Calculated properties

formula  symmetry  case  theory  result  lab value
Ca$_2$TeF$_2$  I4/mmm, No. 139  -  HSE06  calculated minimum vertical band gap 3.387 eV  -
RbAgNa$_2$SeS  Imm2, No. 44  -  DD-r2SCANH  calculated minimum vertical band gap 2.128 eV  -
zinc molybdenum oxide  P2$_1$/c, No. 14  -1% biaxial strain in the (001) plane  HISS  calculated minimum vertical band gap 6.520 eV  unstrained ZnMoO4 (wolframite, P2/c): band gap = 3.22 eV
Li3TaSe2Te2  Cmm2  +1.5% uniaxial strain along [010], other dimensions held  DD-r2SCANH  calculated minimum vertical band gap 4.136 eV  -
Mg$_2$CdHgS$_2$Se$_2$  Pmm2, No. 25  -  LDA  calculated minimum vertical band gap 1.069 eV  -
HgZn4Te5  Imm2  -  HSE06  calculated minimum vertical band gap 1.597 eV  -
B3AlP3Sb  Cm  -  LDA  calculated minimum vertical band gap 0.323 eV  -
InAlSb$_2$  R3m, No. 160  -  MS1  calculated minimum vertical band gap 0.650 eV  -
GaAlAs2  C2/m  -  HISS  calculated minimum vertical band gap 1.353 eV  -
Cd$_2$HgMgS$_4$  Pmm2, No. 25  -  GW (G₀W₀@PBEsol)  calculated minimum vertical band gap 1.769 eV  -
SnGe5Se5Te  P3m1  -  HSE06  calculated minimum vertical band gap 0.724 eV  -
In$_2$C$_3$N$_6$  C2/m, No. 12  +3% uniaxial strain along [100], other dimensions held  evGW0@PBEsol  calculated minimum vertical band gap 3.131 eV  -
wurtzite zinc monoselenide  -  at 2 GPa  mBJ  calculated minimum vertical band gap 3.026 eV  ZnSe (wurtzite, P63mc) at ambient pressure: band gap = 2.8 eV (0 K, direct)
Sn$_3$S$_2$Se$_4$  Cm, No. 8  +0.5% biaxial strain in the (001) plane  HSE06+D3(BJ)  calculated minimum vertical band gap 1.506 eV  -
pyrochlore lutetium dititanate  Fd$\bar{3}$m, No. 227  -  HSE06  calculated minimum vertical band gap 4.364 eV  -
Sn$_2$HfSiO$_6$  R3, No. 146  -  SCAN  calculated minimum vertical band gap 3.537 eV  -
Al$_6$Si$_5$  R$\bar{3}$c, No. 167  -1.6% biaxial strain in the (0001) plane  HSE06  calculated minimum vertical band gap 1.300 eV; energy difference ΔE with respect to the unstrained lattice 5.368 meV per atom; average in-plane normal stress (+ tensile, − compressive) -2.847 GPa  -
Cd$_5$Hg$_3$S$_8$  P3m1, No. 156  -2% biaxial strain in the (0001) plane  r2SCAN50  calculated minimum vertical band gap 3.660 eV  -
Cd$_5$Se$_4$Te  R3m, No. 160  -  r2SCAN+D3(BJ)  calculated minimum vertical band gap 0.452 eV  CdSe0.8Te0.2 (alloy, P63mc): band gap = 1.56 eV (film, optical absorption)
wurtzite beryllium monosulfide  -  -  HSE12s  calculated minimum vertical band gap 6.274 eV  -
CsO$_3$Br  R3m, No. 160  -  HSE06  calculated minimum vertical band gap 5.875 eV  -
Ca$_5$Se$_4$Te  I4/m, No. 87  -3% biaxial strain in the (001) plane  HSE06  calculated minimum vertical band gap 3.257 eV  -
ZnTa2O6  P42/mnm  +1.5% uniaxial strain along [001]  HSE06  calculated minimum vertical band gap 4.453 eV  unstrained ZnTa2O6 (Pbcn): band gap = 4.36 eV
YTlSe$_2$  P6$_3$/mmc, No. 194  +1% biaxial strain in the (0001) plane  HSE06  calculated minimum vertical band gap 2.744 eV  -